Simulation summary

| compound | symmetry | system | method | remark | result | experiment |
|---|---|---|---|---|---|---|
| CaTiN2 | Pmc21 | - | DFT-PBEsol | - | formation enthalpy -1.44 eV per atom | - |
| wurtzite BP | P63mc | - | DFT-HSE06 | - | calculated band-gap energy 1.69 eV | BP (F-43m): band gap = 2.2 eV (powder, optical spectroscopy) |
| B₂₄SbAs₂₃ | #157 | interstitial H | the study of a defect (r2SCAN+rVV10, against HSE06's band edges) | - | mid-gap defect formation energy in the most favourable chemical-potential limit 2.57 eV | - |
| Gd₄NiHf₂O₁₂ | #1 | - | DFT-r2SCAN | the magnetic order is undecided | largest local moment 6.81 μB; magnetisation μ_0M 0.09 T; energy change from FM to the most stable non-FM ordering -8 meV per magnetic atom | - |
| Ca7Mn16BeAs16 | Pm | (100) surface | DFT-r2SCAN | - | surface energy per unit area 1.06 J/m2 | - |
| La3CTe | Pm-3m | - | r2SCAN+rVV10 | - | modulus of rigidity 38 GPa; Young's modulus of elasticity 96 GPa | - |
| Sc₁₁Ga₄SnO₂₄ | #1 | - | DFT-HSE06 | - | formation enthalpy -3.10 eV per atom | - |
| Pt8Ge5As3Se8 | P1 | - | DFT-r2SCAN | - | formation enthalpy -0.55 eV per atom | - |
| Pt₂Ge(111) | #139 | - | DFT-r2SCAN | - | surface energy per unit area 1.36 J/m2 | - |
| RaBaWO₅ | #62 | - | DFT-r2SCAN | - | formation enthalpy -2.90 eV per atom | - |
| Ga₃Sb₂P | #9 | - | r2SCAN+rVV10 | - | net magnetic moment μ 0.00 Bohr magnetons per atom | - |
| Sr2BiTaO6 | P21/c | - | r2SCAN+rVV10 | - | formation enthalpy -2.83 eV per atom | - |
| Mo2FeB2 | P4/mbm | - | DFT-r2SCAN | - | density 8.51 g/cm^3; formation energy with respect to competing phases -34 meV atom⁻¹; cohesive energy 6.10 eV per atom; density of states at the Fermi level 0.38 per eV per atom | density = 8.441 g/cm³ |
| CsHf₃TiN₅ | #11 | - | DFT-r2SCAN | - | formation enthalpy -1.60 eV per atom | - |
| In4Se5S | Imm2 | - | DFT-r2SCAN | - | volume 26.5 Å^3/atom | - |
| Ti₃W₂Si₃C | #193 | - | DFT-r2SCAN | - | net magnetic moment μ 0.00 Bohr magnetons per atom | - |
| Mn₃V₂O₁₀ | #12 | - | r2SCAN+rVV10 | - | density 3.51 g/cm^3; formation energy with respect to competing phases 147 meV atom⁻¹; cohesive energy 5.44 eV per atom | - |
| CsCl-type LaTl(110) | - | - | r2SCAN+rVV10 | - | work function φ 3.14 eV | - |
| MgFeIr | P4/nmm | (001) surface | DFT-r2SCAN | - | surface energy per unit area 0.61 J/m2 | - |
| Lu₆Nb₂C₇(211) | #225 | - | DFT-r2SCAN | - | surface energy per unit area 1.83 J/m2 | - |
| Pt₆Ag₉F₂ | #162 | - | DFT-r2SCAN | - | modulus of rigidity 37 GPa; Young's modulus of elasticity 103 GPa | - |
| Ni₁₆CrSi₇O₃₂ | #215 | - | r2SCAN+U | - | bulk modulus K 222 GPa | - |
| VF₅ | #81 | - | r2SCAN+rVV10 | - | density 1.36 g/cm^3; formation energy with respect to competing phases 33 meV atom⁻¹; cohesive energy 4.48 eV per atom | - |
| Fe₆RuRh | #51 | - | DFT-r2SCAN | - | formation enthalpy 0.00 eV per atom | - |
| Ag2ZnSiSe4 | I222 | - | r2SCAN+rVV10 | - | minimum surface energy among terminations of the (001) plane 0.68 J/m2 | - |
| La₂Tl₅Sn₃(010) | #65 | - | the study of adsorption in HSE06+D4 (starting from r2SCAN's structures) | - | energy of adsorption of oxygen from D4-corrected HSE06 0.06 eV | - |
| Sr₆Sn₂O | #14 | - | DFT-r2SCAN | - | formation enthalpy -1.13 eV per atom | - |
| LuMn₂₆Co₂₇ | #221 | - | DFT-PBEsol | - | modulus of rigidity 110 GPa; Young's modulus of elasticity 282 GPa | - |
| HfZr4Ge3 | I4/mcm | (321) surface | DFT-r2SCAN | - | work function φ 3.69 eV | - |
| ZnGa₂GeAs₄ | #82 | compare: mixture | DFT-PBEsol | - | electronic band gap from the PBE functional revised for solids (PBEsol) 0.06 eV | - |
| TiVO₄ | #82 | - | r2SCAN+U | the magnetic order is undecided | largest local moment 0.79 μB; magnetisation μ_0M 0.19 T; energy change from FM to the most stable non-FM ordering 0.0 meV per magnetic atom | - |
| K₁₅MgIn₁₅SnO₃₂ | #8 | - | DFT-r2SCAN | - | formation enthalpy -1.81 eV per atom | - |